First-principles data

FeSbO4 in No. 109 by r2SCAN+U → largest site-resolved magnetic moment 4.00 Bohr magnetons, μ_0M_s 0.00 T, lowest energy among non-FM spin configurations, referenced to FM -102 meV per magnetic atom
Mn2PtAg5B2 in No. 59 by r2SCAN meta-GGA (remark: the magnetic order is undecided) → largest site-resolved magnetic moment 2.93 Bohr magnetons, μ_0M_s 0.45 T, magnitude of the spin polarisation P at the Fermi energy 10 %, lowest energy among non-FM spin configurations, referenced to FM 0.0 meV per magnetic atom
MnGa2Se4 in No. 121 by r2SCAN meta-GGA → largest site-resolved magnetic moment 4.27 Bohr magnetons, μ_0M_s 0.00 T, lowest energy among non-FM spin configurations, referenced to FM -10 meV per magnetic atom; vs measured: MnGa2Se4 (I-4): ordered moment = 4.8 μB (for Mn, neutron powder diffraction at 4.2 and 3 K)
AcNpO4 in No. 14 by r2SCAN meta-GGA (remark: the magnetic order is undecided) → largest site-resolved magnetic moment 1.73 Bohr magnetons, μ_0M_s 0.25 T, lowest energy among non-FM spin configurations, referenced to FM 0.0 meV per magnetic atom
Ti4MnGa3 in No. 140 by r2SCAN meta-GGA → largest site-resolved magnetic moment 3.60 Bohr magnetons, μ_0M_s 0.03 T, magnitude of the spin polarisation P at the Fermi energy 1 %, lowest energy among non-FM spin configurations, referenced to FM 10 meV per magnetic atom
KMo3S3 in No. 176 by HSEsol → largest site-resolved magnetic moment 0.06 Bohr magnetons, μ_0M_s 0.02 T
Ce3Co2Ge7 in Cmmm by r2SCAN meta-GGA → largest site-resolved magnetic moment 0.79 Bohr magnetons, μ_0M_s 0.07 T, magnitude of the spin polarisation P at the Fermi energy 52 %, lowest energy among non-FM spin configurations, referenced to FM 4.5 meV per magnetic atom
AlZrF6 in No. 2 by r2SCAN meta-GGA → largest site-resolved magnetic moment 0.42 Bohr magnetons, μ_0M_s 0.11 T, lowest energy among non-FM spin configurations, referenced to FM 0.0 meV per magnetic atom
CsUOCl4 in No. 124 by r2SCAN meta-GGA → largest site-resolved magnetic moment 0.92 Bohr magnetons, μ_0M_s 0.00 T, lowest energy among non-FM spin configurations, referenced to FM -8 meV per magnetic atom
CuFeO2F in No. 62 by r2SCAN meta-GGA → largest site-resolved magnetic moment 3.84 Bohr magnetons, μ_0M_s 0.87 T, lowest energy among non-FM spin configurations, referenced to FM 5 meV per magnetic atom
KCr2Si2O8 in No. 8 by r2SCAN meta-GGA (remark: the magnetic order is undecided) → largest site-resolved magnetic moment 2.10 Bohr magnetons, μ_0M_s 0.45 T, lowest energy among non-FM spin configurations, referenced to FM 0.1 meV per magnetic atom
ThMnPdGe2 in I-4m2 by r2SCAN meta-GGA → largest site-resolved magnetic moment 3.76 Bohr magnetons, μ_0M_s 0.50 T, magnitude of the spin polarisation P at the Fermi energy 44 %, lowest energy among non-FM spin configurations, referenced to FM 44.5 meV per magnetic atom
MnB2O4 in No. 82 by r2SCAN+U+rVV10 → largest site-resolved magnetic moment 4.17 Bohr magnetons, μ_0M_s 0.00 T, lowest energy among non-FM spin configurations, referenced to FM -15 meV per magnetic atom
RbCo2TeO6 in No. 40 by r2SCAN+rVV10 → largest site-resolved magnetic moment 2.55 Bohr magnetons, μ_0M_s 0.00 T, lowest energy among non-FM spin configurations, referenced to FM -1 meV per magnetic atom
CsOsO3 in No. 187 by r2SCAN meta-GGA → largest site-resolved magnetic moment 0.77 Bohr magnetons, μ_0M_s 0.00 T, lowest energy among non-FM spin configurations, referenced to FM -93 meV per magnetic atom
La2FeGaO6 in No. 14 by r2SCAN+U → largest site-resolved magnetic moment 3.99 Bohr magnetons, μ_0M_s 0.00 T, lowest energy among non-FM spin configurations, referenced to FM -21 meV per magnetic atom
YMgFe3Co in No. 160 by r2SCAN meta-GGA → largest site-resolved magnetic moment 2.68 Bohr magnetons, μ_0M_s 1.04 T, magnitude of the spin polarisation P at the Fermi energy 68 %, lowest energy among non-FM spin configurations, referenced to FM 74 meV per magnetic atom
Cu(OH)F in No. 19 by r2SCAN meta-GGA → largest site-resolved magnetic moment 0.70 Bohr magnetons, μ_0M_s 0.00 T, lowest energy among non-FM spin configurations, referenced to FM -19 meV per magnetic atom
Mn7Rh3 in Amm2 by r2SCAN meta-GGA → largest site-resolved magnetic moment 3.86 Bohr magnetons, μ_0M_s 0.35 T, magnitude of the spin polarisation P at the Fermi energy 10 %, lowest energy among non-FM spin configurations, referenced to FM -291 meV per magnetic atom
K2InCrCl6 in No. 166 by r2SCAN+U → largest site-resolved magnetic moment 2.83 Bohr magnetons, μ_0M_s 0.00 T, lowest energy among non-FM spin configurations, referenced to FM -11 meV per magnetic atom
GdIrSnH2 in No. 194 by r2SCAN meta-GGA (remark: the magnetic order is undecided) → largest site-resolved magnetic moment 7.00 Bohr magnetons, μ_0M_s 1.17 T, magnitude of the spin polarisation P at the Fermi energy 13 %, lowest energy among non-FM spin configurations, referenced to FM 0.0 meV per magnetic atom
BaLa2Ni2O7 in No. 139 by r2SCAN+rVV10 (remark: the magnetic order is undecided) → largest site-resolved magnetic moment 1.02 Bohr magnetons, μ_0M_s 0.15 T, magnitude of the spin polarisation P at the Fermi energy 100 %, lowest energy among non-FM spin configurations, referenced to FM 0.0 meV per magnetic atom
YMn3O6 in No. 50 by r2SCAN meta-GGA → largest site-resolved magnetic moment 3.22 Bohr magnetons, μ_0M_s 0.41 T, lowest energy among non-FM spin configurations, referenced to FM -97 meV per magnetic atom
Mn15CrO24 in No. 148 by r2SCAN+U → largest site-resolved magnetic moment 3.42 Bohr magnetons, μ_0M_s 1.74 T, lowest energy among non-FM spin configurations, referenced to FM 6 meV per magnetic atom
PbCrS2Cl in No. 62 by DFT (PBE) → largest site-resolved magnetic moment 2.71 Bohr magnetons, μ_0M_s 0.31 T, lowest energy among non-FM spin configurations, referenced to FM 0.0 meV per magnetic atom
Na3Co2SiO6 in No. 12 by r2SCAN meta-GGA → largest site-resolved magnetic moment 2.75 Bohr magnetons, μ_0M_s 0.00 T, lowest energy among non-FM spin configurations, referenced to FM -111 meV per magnetic atom
Sr2CuO2Cl2 in No. 139 by r2SCAN meta-GGA → largest site-resolved magnetic moment 0.50 Bohr magnetons, μ_0M_s 0.00 T, lowest energy among non-FM spin configurations, referenced to FM -78 meV per magnetic atom; vs measured: ordered moment = 0.34 μB (for Cu, neutron scattering)
CuNiO2 in I41/amd by r2SCAN+U → largest site-resolved magnetic moment 1.65 Bohr magnetons, μ_0M_s 0.00 T, lowest energy among non-FM spin configurations, referenced to FM -85 meV per magnetic atom
UPt3Be2 in No. 191 by DFT (PBE) → largest site-resolved magnetic moment 2.33 Bohr magnetons, μ_0M_s 0.00 T, magnitude of the spin polarisation P at the Fermi energy 0.0 %, lowest energy among non-FM spin configurations, referenced to FM -6 meV per magnetic atom
Hf3CoB2 in No. 38 by r2SCAN meta-GGA → largest site-resolved magnetic moment 1.43 Bohr magnetons, μ_0M_s 0.00 T, magnitude of the spin polarisation P at the Fermi energy 0.0 %, lowest energy among non-FM spin configurations, referenced to FM -2 meV per magnetic atom
MnFeNiPt2 in No. 8 by r2SCAN meta-GGA → largest site-resolved magnetic moment 3.84 Bohr magnetons, μ_0M_s 1.44 T, magnitude of the spin polarisation P at the Fermi energy 35 %, lowest energy among non-FM spin configurations, referenced to FM 5 meV per magnetic atom
EuNi4Cu in No. 187 by r2SCAN meta-GGA → largest site-resolved magnetic moment 6.63 Bohr magnetons, μ_0M_s 0.71 T, magnitude of the spin polarisation P at the Fermi energy 78 %, lowest energy among non-FM spin configurations, referenced to FM -25 meV per magnetic atom